crystal	symmetry	system	theory	volume per atom [A^3/atom]	experiment
FeCoScGe2	I-4m2, #119	-0.75% biaxial strain parallel to (001)	DFT-HSE06	14	-
In3Zn3Co3Zr2Hf	Imm2, #44	-	vdW-DF-cx	16	-
fluorite-type platinum dialuminide	-	+1.2% strain applied along the [111] axis	MS1	17	unstrained PtAl2 (Fm-3m): volume = 17.20 Å³/atom (diffraction)
Sc2ZnGa	Fm-3m	-	DFT-r2SCAN	18	-
Sn4Ge7Si	P3m1, #156	-3% biaxial strain parallel to (0001)	DFT-HSE06	25	-
ordered HgSe0.4Te0.6	R3m, #160	+1.5% strain applied along the [1-100] axis	DFT (LDA)	32	-
Ga6N2P3As	P3m1	-	MACE-MPA-0 (machine-learned potential)	18	-
GeAs2Te4	R-3m	-3.6% uniaxial strain along [1-100]	rVV10	29	-
In3AlSbPAs2	Cm	-	DFT-PBEsol	27	-
wurtzite beryllium sulphide	-	+0.75% biaxial strain parallel to (11-20)	DFT-PBEsol	14	-
Li3NbO4 (trilithium niobate)	I4/mmm, #139	under an applied pressure of 6 GPa	DFT-PBEsol	8	Li3NbO4 (C2/m) at ambient pressure: volume = 9.39 Å³/atom (20 K, diffraction)
PbBeSb2	I-42d, #122	-	SCAN	29	-
MgCuRhSc	F-43m, #216	-	DFT (LDA)	15	-
RbLiO2	P63/mmc	-	DFT-PBEsol	14	-
Ga2InP2As	I-4m2, #119	+3.6% biaxial strain parallel to (001)	BEEF-vdW	25	-
CsSnH	P21/m	-	DFT-HSE06	35	-